Within r²SCAN, orthorhombic ordered W0.5Mo0.5NiSi (Cmc21) is found to have an average volume per atom of 12.1 Å³ per atom.

Within PBE, tetragonal Rb3SnF5 (I4cm) is found to have an average volume per atom of 23.3 Å³ per atom.

Within r²SCAN, rhombohedral Sc2Ta6Be2C9 (R-3m) is found to have an average volume per atom of 10.7 Å³ per atom.

alumotantite (aluminum tantalate) was studied in r²SCAN, where its average volume per atom equals 10.0 Å³ per atom. In experiments on it, the volume is 10.06 Å³/atom (diffraction).

orthorhombic iron(II,III) oxide (Imma) was studied in r²SCAN, where its average volume per atom equals 10.4 Å³ per atom. In the lab, Fe3O4 (Fd-3m) shows a volume of 10.57 Å³/atom (diffraction).

monoclinic Fe3AlO4(OH)4 (Pm) was studied in r²SCAN+U, where its average volume per atom equals 8.4 Å³ per atom.

Within r²SCAN, cubic Ta2MoRe (Fm-3m) is found to have an average volume per atom of 16.4 Å³ per atom.

HfRhSn (F-43m) was studied in r²SCAN, where its average volume per atom equals 20.9 Å³ per atom.

tetragonal TiRuO4 (P-421m) was studied in r²SCAN+U, where its average volume per atom equals 10.6 Å³ per atom.

orthorhombic BaPd5As3 (Cmcm) was studied in r²SCAN, where its average volume per atom equals 19.0 Å³ per atom.

Within r²SCAN, cubic titanium monohydride (F-43m) is found to have an average volume per atom of 10.1 Å³ per atom.

Within PBE, orthorhombic sodium triborate (Fdd2) is found to have an average volume per atom of 14.0 Å³ per atom. As measured, NaB3O5 (P21/c) has a volume of 11.12 Å³/atom (diffraction).

Within r²SCAN, tetragonal Na2Ti2Sb2O (I4/mmm) is found to have an average volume per atom of 20.5 Å³ per atom. As measured, Na2Ti2Sb2O (I4/mmm) has a volume of 20.40 Å³/atom (diffraction).

monoclinic CaSi2O5 was studied in HSE06, where its average volume per atom equals 10.1 Å³ per atom. Measurements on CaSi2O5 (C2/c) find a volume of 10.00 Å³/atom (diffraction).

Within PBE, rhombohedral Ba2Mg2Sb2Se (R-3m) is found to have an average volume per atom of 34.0 Å³ per atom.

hexagonal MoNiAs2 (P63/mmc) (no spin) was studied in r²SCAN, where its average volume per atom equals 15.2 Å³ per atom.

Within r²SCAN, tetragonal CaBe2N2 (I4/mmm) is found to have an average volume per atom of 8.9 Å³ per atom. Measurements on CaBe2N2 (I4/mcm) find a volume of 10.64 Å³/atom (diffraction).

pyrite-type copper disulfide was studied in PBE, where its average volume per atom equals 16.4 Å³ per atom. In the lab, it shows a volume of 16.17 Å³/atom (diffraction).

Within PBE+U, Ba4FeO5 (Cmcm) is found to have an average volume per atom of 20.1 Å³ per atom.

Within PBE, Ni3SeS (R3) is found to have an average volume per atom of 14.3 Å³ per atom.

LiMgGaH6 (P-1) was studied in r²SCAN, where its average volume per atom equals 10.5 Å³ per atom.

Within r²SCAN, orthorhombic Ti3Cu4Si4 (Immm) is found to have an average volume per atom of 13.5 Å³ per atom.

Within r²SCAN+U, monoclinic NaNiF4 (C2) is found to have an average volume per atom of 12.4 Å³ per atom.

Within r²SCAN, monoclinic Ag5Fe3Al2S10 (Pm) is found to have an average volume per atom of 21.0 Å³ per atom.

trigonal Ba3NiRuSbO9 (P-3m1) was studied in r²SCAN+U, where its average volume per atom equals 13.9 Å³ per atom.

Within r²SCAN+rVV10, TlTaOCl4 (C2) is found to have an average volume per atom of 23.6 Å³ per atom.

Within r²SCAN, tetragonal NdThOs3Si3 (P4/nmm) (no spin) is found to have an average volume per atom of 18.6 Å³ per atom.

Ca4Bi2Sb (I4/mcm) was studied in PBE, where its average volume per atom equals 33.1 Å³ per atom.

Within r²SCAN, RbMn4O8 (C2/m) is found to have an average volume per atom of 10.8 Å³ per atom.

orthorhombic ordered Hf0.5Zr0.5Si2 (Amm2) was studied in r²SCAN, where its average volume per atom equals 16.5 Å³ per atom.

Within r²SCAN+rVV10, rhombohedral Cs2P3 (R-3c) is found to have an average volume per atom of 34.2 Å³ per atom. When Cs2P3 (Fmmm) is measured, the volume is 35.29 Å³/atom (diffraction).

CoMn2Fe3O8 (R-3m) was studied in r²SCAN, where its average volume per atom equals 10.5 Å³ per atom.